[HSE06 hybrid DFT] Sc3SbO7 [C222_1]: computed band gap = 5.22 eV
[HSE06 hybrid DFT] Ge3O5(OH)2 [C2]: computed band gap = 4.30 eV
[G0W0 with spin-orbit coupling] Sn3As2Te2S4 [R-3m]: computed band gap = 0.17 eV
[PBE0] Hf2GeO6 [C2/c]: computed band gap = 6.35 eV
[HSE06 hybrid DFT] Sr2Mg2As2S [R-3m]: computed band gap = 2.09 eV
[HSE06 hybrid DFT] Hg9Cd11Te4S16 [P-4]: computed band gap = 0.98 eV
[DD-r2SCANH with spin-orbit coupling] AlGeSbO6 [P4_2nm]: computed band gap = 5.38 eV
[r2SCAN+rVV10] NaLi2Al3Sb2Te2Br2 [P3m1]: computed band gap = 0.00 eV
[HSE06 hybrid DFT] K5Bi5Te4S6 [P-1]: computed band gap = 1.60 eV
[HSE06 hybrid DFT] (H3O)2SnCl6·8H2O [P21/c]: computed band gap = 4.66 eV
[HSE06 hybrid DFT] Si3As [P-3m1]: computed band gap = 0.88 eV
[HSE06 hybrid DFT] ordered Sr0.5Ca0.5I2 [P2/c]: computed band gap = 4.84 eV
[HSE06 hybrid DFT] Cu2Nb8O21 [C2/m]: computed band gap = 2.11 eV [expt.: band gap = 1.65 eV (powder, UV-vis diffuse reflectance)]
[HSE06 hybrid DFT] Pr12AlGe8Si3 [Amm2] (remark: 4f levels left out): computed band gap = 0.00 eV
[DD-RSH-CAM with spin-orbit coupling] Al7Te10 [R32]: computed band gap = 2.28 eV
[HSE06+D3] TlBi4In6AlS18 [Pm]: computed band gap = 2.27 eV